Simulation summary

[DFT (PBEsol)] PbCaTi₂O₆ (Pmm2, #25): volume = 12.6 Å³ per atom
[PBE+D3(BJ)] In₄AlGaSe₃S₃ (Cm, #8): volume = 23.4 Å³ per atom
[MACE-MPA-0 (machine-learned potential)] NaCoO2 (R3m): volume = 10.1 Å³ per atom
[DFT (PBEsol)] cubic perovskite PbZrO₃: volume = 14.2 Å³ per atom [experiment: PbZrO3 (Pbam): volume 14.25 Å³/atom (300 K, diffraction)]